DFT results

compound & symmetry & system & measured & method & remark & result \\
\hline
Ga3PAs2 & I-4m2 & - & - & PBEsol & - & C33 116.7 GPa; C44 58.68 GPa; polycrystalline Poisson's ratio ν (Hill average) 0.241; empirically estimated Vickers hardness 7.001 GPa; longitudinal sound velocity v_l (polycrystalline) 5.235 km/s; v_t (polycrystal) 3.059 km/s \\
HfRhPb & Pnma & - & - & r²SCAN & - & near-Fermi-level density of states (DOS, window half-width ≈ 0.4 eV) 0.530 states/eV per atom; shear modulus (VRH average) 38.38 GPa; E_Hill 102.8 GPa; polycrystalline Poisson's ratio ν (Hill average) 0.340; longitudinal sound velocity v_l (polycrystalline) 3.438 km/s; v_t (polycrystal) 1.694 km/s \\
Ni8Zn & I4/mmm & - & - & r²SCAN & - & magnetic moment 0.5 μB per atom \\
CaAuBi & P4/nmm & - & - & PET-OMat-S (machine-learned potential) & - & shear modulus (VRH average) 9.83 GPa; E_Hill 27.20 GPa; C11 58.50 GPa; C12 16.74 GPa; C13 36.18 GPa; C33 67.01 GPa \\
ludlockite PbFe4As10O22 & - & -1% equibiaxial strain in (001) & - & r2SCAN+rVV10 & not the ground state & magnetic moment 0.5 μB per atom \\
Sc3Ni2Si4 & C2/m & - & - & PBEsol & - & volume per atom 15 Å³/atom \\
Ir2AgRu4 & Imm2 & pressurized to 6 GPa & - & r²SCAN & - & d_max from Ag to its first coordination shell 2.815 Å; dilatation ΔV/V -2.056 % \\
Cd5HgS3Se3 & P3m1 & - & - & r2SCAN+D3(BJ) & - & directionally averaged hole effective mass (harmonic mean) 0.272 mₑ \\
CsErCdTe3 & Cmcm & +0.75% [001] uniaxial strain & unstrained CsErCdTe3 (Cmcm): volume = 36.59 Å³/atom (293 K, diffraction) & PBEsol & - & volume per atom 36 Å³/atom \\
In5GaTe8 & I-4 & - & - & PBEsol & - & volume per atom 32 Å³/atom \\
EuLi4P3 & P4/mmm & - & - & optPBE-vdW & - & calculated energy band gap 0.0 eV \\
Ir2CoPt & P4mm & ↑↓↑↓ spin order & - & WC & doubtful & energy referenced to the solution from a parallel initial spin alignment 112.5 meV per Co atom \\